First-principles data

orthorhombic MgN₂Si [Pna2₁, orthorhombic], (010) face, d_slab = 9.7 Å / HSE06@PBE / theoretical band gap 4.25 eV [experiment: bulk MgN2Si (wurtzite-type superstructure, orthorhombic, Pna21): band gap 5.6 eV (powder, X-ray absorption and emission spectroscopy)]
La2Zn6PbSi3 [P-6m2] / revTPSS (remark: doubtful: it includes the strain energy of another functional's geometry) / formation energy -0.14 eV/atom
ordered Mg₀.₅Zn₀.₅O [R3̄m, rhombohedral], (112̄0) face, d_slab = 9.1 Å / DFT (PBE) / mean distance to the nearest neighbour 2.053 Å / distance between the film's outermost nuclei 7.521 Å / shortest distance between two atoms 2.000 Å
ordered In₀.₅Ga₀.₅Sb [P3m1, trigonal] / SevenNet-0 (machine-learned potential) / formation energy -0.12 eV/atom
WSSe [P-3m1], sheet, 3 layers / PET-OMat-S+D3(BJ) (machine-learned potential) / cleavage energy 0.57 J/m2
Sn4As3 [R-3m], neutral Sn interstitial, 28-atom cell, Sn-rich / PET-MAD-S 1.6 (machine-learned potential) / formation energy 2.37 eV
AlGa₂In₃N₆ [P3m1, trigonal], Zn substituting for In (site 3 of 3), site fraction 1/9 / DFT (PBEsol) / lattice constant a 3.313 Å / lattice constant c 16.43 Å / mean distance from the doped site to its 4 nearest neighbours 1.990 Å / change in volume per atom -1.676 %
MgSeSrTe [R3m, rhombohedral], (112̄0) face, d_slab = 6.5 Å / DFT (PBE) / mean distance to the nearest neighbour 2.748 Å / distance between the film's outermost nuclei 4.935 Å / shortest distance between two atoms 2.542 Å
AlN [Fm-3m], (001) surface, 16.2 Å film / DFT (PBEsol) / electron affinity 1.38 eV [experiment: AlN (P63mc): electron affinity 1.9 eV]
2H-Ag, (101̄0) face, d_slab = 4.9 Å / revPBE (remark: doubtful) / density of states within about 0.2 eV of the Fermi level 0.251 states/eV per atom
AgTe₂Y [P4̄2₁m, tetragonal], (100) face, d_slab = 6.9 Å / HSE06 hybrid DFT / electron affinity 3.79 eV
ordered ZnS₀.₇₅Se₀.₂₅ [P3m1, trigonal], (112̄0) face, d_slab = 7.7 Å / DFT (PBEsol) / theoretical smallest direct gap 2.537 eV
MgO₃Zn₂ [P3m1, trigonal], neutral vacant Zn site (site 2 of 2), biaxially strained by +0.75% in the (0001) plane ({111} in cubic notation), cell of 24 atoms / WC / theoretical widest gap near the Fermi level 1.343 eV / theoretical gap between filled and empty levels 0.000 eV [experiment: MgO3Zn2 (alloy, P63mc): band gap 3.99 eV (film, optical transmission)]
rutile (O₂Ti), N substituting for O, site fraction 1/16 / DFT (PBEsol) / theoretical widest gap near the Fermi level 1.208 eV / theoretical gap between filled and empty levels 0.441 eV [experiment: undoped O2Ti (rutile, P42/mnm): band gap 3.06 eV]
ordered SnPtS₁.₅Se₁.₅Te [Pm, monoclinic] / revPBE (remark: doubtful: it includes the strain energy of another functional's geometry) / formation energy -0.25 eV/atom
Cl₄MnNi, 2D form / DFT (PBEsol) / magnetic moment 1.17 μB/atom